Calculated properties

BaAu2SnSe4 (I222, #23) by r²SCAN+rVV10 => bulk modulus 32 GPa
Na3TlAg2O6 (C2/m, #12) by HSE06 => theoretical band gap Eg 1.8 eV
Ti6ZnGe (P-6m2, #187) by r²SCAN => mean atomic volume 16 A^3/atom
CrWO4 (C2/m, #12) by PBE => ρ_calc 7.80 g/cm3, decomposition energy ΔEd (compound minus competing phases) 7 meV per atom, crystal binding energy relative to isolated atoms 6.21 eV per atom
Pr3Au3Bi4 (I-43d), no spin by PBE (remark: 4f levels left out) => theoretical band gap Eg 0.3 eV
VSiO(PO4)2 (P4/ncc) by r²SCAN+U (remark: the magnetic order is undecided) => magnetization M 0.0 μB/atom
sodium thiophosphate (P-43m, #215) by HSE06 => theoretical band gap Eg 4.3 eV; vs lab value: Na3PS4 (P-421c): band gap = 4.05 eV (powder, UV-vis diffuse reflectance)
calcium indate (Fd-3m, #227) by r²SCAN+rVV10 => mean atomic volume 14 A^3/atom